Formula  Symmetry  Theory  Remark  Volume [Å^3/atom]  measured
Zn2Ca2S3O  Pmm2  MACE-MPA-0 (machine-learned potential)  -  18.3  -
CoCu2Sr2O2S2  I4/mmm  MACE-MPA-0 (machine-learned potential)  doubtful: it relaxed to a cell whose proportions differ from the given one's by over 8%  16.0  volume = 15.68 Å³/atom (diffraction)
YSiTe3  P-31m  rVV10  -  33.6  -
Bi3Pu4Sb  Pm-3m  PET-OMat-S (machine-learned potential)  -  32.5  -
ZnTa2Ti2  Fmmm  PET-OMat-S (machine-learned potential)  -  17.2  -
In2Ag3La  P63/mmc  PET-OMAD-S (machine-learned potential)  -  22.0  -
Al2BaGe2  I4/mmm  PBEsol  -  22.7  volume = 23.56 Å³/atom (diffraction)
V2NbC  Cmcm  r2SCAN+D3(BJ)-ATM  -  11.8  -
Ga2Al2N3P  Pm  PBEsol  -  12.9  -
CsSnSe3  P-1  PBEsol  -  34.8  -
SnSr3Ba3GeO2  R-3m  r2SCAN  -  29.2  -
Pd2YSi  P63/mmc  r2SCAN+rVV10  -  17.8  -
tungsten monoboride (WB)  P21/m  r2SCAN  -  10.4  WB (I41/amd): volume = 10.27 Å³/atom (diffraction)
Ru3TaSi2  P4/mmm  r2SCAN  -  13.4  -
Sn3TiZr4O16  Pmm2  PBEsol  -  12.2  -
CaBSi  P-6m2  r2SCAN  -  15.9  -
GaInSe2  Pmm2  r2SCAN+D3(BJ)  -  27.2  -
Al2Ag3Cu3  Pmm2  r2SCAN  -  14.4  -
SnY4SbS2  P2/m  vdW-DF2  -  27.5  -
CuCoTi6  I4/mmm  PET-OMat-S (machine-learned potential)  -  15.4  -
In2Ag3Au4  C2/m  OFR2  -  17.8  -
CdPbAsSb  Cc  PBEsol  -  32.5  -
Au3Sr2  Cmcm  PET-OMAD-S (machine-learned potential)  -  26.4  -
Cu3TiTa3  P-6m2  PET-OMAD-S (machine-learned potential)  -  14.7  -
Ce2N2Se  P-3m1  PET-OMat-S (machine-learned potential)  -  18.8  -
Ni3Pd2Mn2Fe  P2/m  MACE-MPA-0 (machine-learned potential)  not the ground state  13.1  -
Ni2Ti6N  C2/m  r2SCAN  -  14.0  -
TaFeTe2  P3m1  r2SCAN+D3(BJ)  -  24.2  -
Zn3MgO4  P21/m  rigid-ion Morse (force field)  -  9.2  -
IrTaSi  Pnma  PET-OMAD-S (machine-learned potential)  -  14.5  volume = 14.64 Å³/atom (diffraction)
ZnAuMg6  I4/mmm  r2SCAN  -  19.8  -
PtCeSi  I41md  PBEsol  -  20.2  -